formula, space group, system, functional, remark, result, experimental value
Hf₂Zr₂NbS₁₀, "P3m1, No. 156", under biaxial strain of +1% in the (0001) plane, r²SCAN+D3(BJ), -, strain normal to the (0001) plane -0.440 %, -
ordered In₀.₅Ga₀.₅P, "P3m1, No. 156", -, r2SCAN, without LO-TO splitting, highest zone-center phonon frequency 359 cm-1, "In0.5Ga0.5P (alloy, F-43m): highest zone-centre phonon = 372 cm⁻¹ (infrared transmission)"